Calculated properties

According to TM, Co₂GaGe in Fm3̄m has a net magnetic moment of 0.3 μB/atom.

According to TASK, Ba₂LaRuO₆ in R3̄ (+2% strain along [0001], no Poisson relaxation) (remark: not the ground state) has a net magnetic moment of 0.3 μB/atom.

At the DFT-r2SCAN level, Cr₁₀MnCu in C2/m (remark: doubtful) shows a net magnetic moment of 0.3 μB/atom.

According to N12, PtCo4Pd in P2/m (on the lattice of MnCo4Pd) has a net magnetic moment of 1.2 μB/atom.

According to r2SCAN+SOC, manganese aluminum (MnAl) in Pm3̄m ((110) biaxial strain, ε∥ = +1.6%, ε⊥ = 0) has a net magnetic moment of 1.7 μB/atom.

At the DFT-PBEsol level, RuCu in P4/mmm (using the RuIr cell parameters) (remark: doubtful) shows a net magnetic moment of 0.0 μB/atom.

According to HSE12s, FeCd₂Ag in P4/mmm has a net magnetic moment of 0.9 μB/atom.

At the PBEsol+SOC level, ZrTiPbO₂ in Cmcm shows a net magnetic moment of 0.2 μB/atom.

At the DFT-HSE06 level, ZrVNi2Ge4 in P4mm shows a net magnetic moment of 0.3 μB/atom.

According to LDA (VWN), NbFePtPd in I-4m2 (on the lattice of VFePtPd) has a net magnetic moment of 0.4 μB/atom.

According to DFT-HSE06, NbMoSeTe₃ in P3m1 (-1.5% isotropic strain within the (0001) plane) has a net magnetic moment of 0.1 μB/atom.

According to PBEsol+SOC, chromium diantimonide (CrSb₂) in I4/mcm has a net magnetic moment of 0.8 μB/atom. As measured, CrSb2 (I4/mcm) has a saturation moment per atom of 0.4 μB (saturation moment).

According to DFT-HSE06, ErRh₂PtB in P4/mmm has a net magnetic moment of 0.6 μB/atom.

According to DFT-HSE06, MnGe₄ in Im3̄m has a net magnetic moment of 0.7 μB/atom.

According to DFT-PBEsol, MoAgNi₂ in I4̄m2 (using the MoRuNi₂ cell parameters) has a net magnetic moment of 0.0 μB/atom.

At the DFT-HSE06 level, Mn₂FeIn in F4̄3m (remark: not the ground state) shows a net magnetic moment of 2.9 μB/atom.